Simulation summary

Task: estimate the r2SCAN meta-GGA result for FeGa2S4 in P-42m (on the lattice of FeGa2Se4).
Answer: magnetic moment 0.57 μB/atom

Q: What does v2-sregTM give for Co2Pd3Pt3 in Fmmm, orthorhombic?
A: The magnetic moment is 0.79 μB/atom.

Q: What does SOGGA give for Sc2V2O7 in C2/m?
A: The magnetic moment is 0.18 μB/atom.

Task: estimate the WC result for AgMnO2 in C2/m, monoclinic (remark: not the ground state).
Answer: magnetic moment 0.99 μB/atom

Task: estimate the HSE06 hybrid DFT result for NiCoSe2 in R-3m, rhombohedral.
Answer: magnetic moment 0.25 μB/atom

Q: What does rMS-RPBEl give for MoN2F4 in P-1 (+1.6% uniaxial strain along [100], other dimensions held)?
A: The magnetic moment is 0.29 μB/atom.

Task: estimate the DFT (PBEsol) result for TiCoIrAl in Pmmm, orthorhombic.
Answer: magnetic moment 0.20 μB/atom

Task: estimate the optB86b-vdW result for ordered Co2Si0.5Ge0.5 in P4/mmm, tetragonal (remark: doubtful).
Answer: magnetic moment 0.12 μB/atom

Q: What does r2SCAN meta-GGA give for CoNi5 in Cmmm, orthorhombic (on the lattice of CoCu5)?
A: The magnetic moment is 0.97 μB/atom.

Task: estimate the DFT (PBEsol) result for hexagonal Fe3Sn (-1% uniaxial strain along [1-100]).
Answer: magnetic moment 1.63 μB/atom
In experiments on unstrained Fe3Sn (P63/mmc), the saturation moment per atom is 1.7 μB (single crystal, 2 K, SQUID magnetometry).

Q: What does r2SCAN+D3(BJ)-ATM give for Ti3AuN in Pm-3m, cubic (+2% biaxial strain in the (001) plane)?
A: The magnetic moment is 0.21 μB/atom.

Task: estimate the PBEsol+SOC result for ScZrCoZn in P4mm, tetragonal (+4.5% shear strain between [001] and [100]).
Answer: magnetic moment 0.14 μB/atom

Q: What does B1WC give for GeCu2O4 in C2/c, monoclinic (+2.4% uniaxial strain along [100])?
A: The magnetic moment is 0.00 μB/atom.

Q: What does HSE06+D3(BJ) give for HfV2S3Se3 in P3m1?
A: The magnetic moment is 0.22 μB/atom.

Task: estimate the r2SCAN+rVV10 result for Ru2CoCu in R-3m, rhombohedral (remark: doubtful).
Answer: magnetic moment 0.55 μB/atom

Q: What does HSE06 hybrid DFT give for Fe4CoGa in P4/mmm, tetragonal?
A: The magnetic moment is 2.32 μB/atom.

Task: estimate the PBEsol+U result for BaEu4Ca in P4/mmm.
Answer: magnetic moment 5.11 μB/atom

Task: estimate the LDA+U+SOC result for CsLiMnTe2 in I-4m2, tetragonal (+0.8% biaxial strain in the (001) plane) (remark: not the ground state).
Answer: magnetic moment 1.00 μB/atom

Q: What does DFT (PBEsol) give for FeTl3 in P4_2/mnm, tetragonal?
A: The magnetic moment is 0.51 μB/atom.

Q: What does r2SCAN+rVV10 give for Hg2MnZnS2Se2 in P1 (-1.5% biaxial strain in the (001) plane)?
A: The magnetic moment is 0.00 μB/atom.

Task: estimate the r2SCAN+D3(BJ) result for Hf2VW in Fm-3m, cubic.
Answer: magnetic moment 0.65 μB/atom

Task: estimate the DFT-LDA result for W2CrSi2C5 in P3m1, trigonal (on the lattice of W2HfSi2C5).
Answer: magnetic moment 0.15 μB/atom

Task: estimate the DFT (PBEsol) result for SrCuCl4 in I4/mcm, tetragonal (remark: not the ground state).
Answer: magnetic moment 0.17 μB/atom

Q: What does r2SCAN+SOC give for L12 FePd3 in Pm-3m, cubic (at 7.5 GPa)?
A: The magnetic moment is 1.10 μB/atom.
In the lab, FePd3 (Cu3Au type, Pm-3m) at ambient pressure shows a saturation moment per atom of 1.1 μB (atomically ordered, low temperature).

Task: estimate the DFT (PBEsol) result for TiV2Mn3 in P4/mmm.
Answer: magnetic moment 0.08 μB/atom

Q: What does mBEEF give for Ti3Rh2CoAl3 in P-62m?
A: The magnetic moment is 0.05 μB/atom.

Task: estimate the revTPSS result for RbCrS2 in R3m, rhombohedral (-1% biaxial strain in the (10-10) plane).
Answer: magnetic moment 0.75 μB/atom

Task: estimate the PBE0 result for NaTlFe2S4 in C2, monoclinic.
Answer: magnetic moment 0.00 μB/atom

Q: What does r2SCAN+rVV10 give for Y2MnRu3Si4 in C222, orthorhombic?
A: The magnetic moment is 0.26 μB/atom.

Task: estimate the r2SCAN-L result for Ni2RhAl in P4/mmm, tetragonal.
Answer: magnetic moment 0.23 μB/atom

Task: estimate the PBEsol+U+SOC result for MnO in P63mc (remark: not the ground state).
Answer: magnetic moment 2.50 μB/atom

Task: estimate the PBEsol+SOC result for FePt5 in Cmmm, orthorhombic.
Answer: magnetic moment 0.74 μB/atom